Simulation summary

## trigonal InAl2N3 [P3m1], uniaxial strain ε = -2% along [0001]
PET-OMat-S (machine-learned potential) results
E_strained − E_unstrained: 5.331 meV atom⁻¹
tension-positive uniaxial stress: -6.848 GPa

## tetragonal HgP2 [I4122]
DFT-PBEsol results
remark: without LO-TO splitting
highest-frequency Γ mode without LO–TO splitting: 450 cm-1

## L12 FePd3 [Pm-3m]
WC results
net magnetic moment μ: 1.07 Bohr magnetons per atom
expt.: saturation moment per atom = 1.09 μB (experimental moment per formula unit)

## trigonal Ta2Nb4C3N3 [P3m1]
vdW-DF-cx results
DOS near E_F (about ±0.4 eV): 0.388 states/eV per atom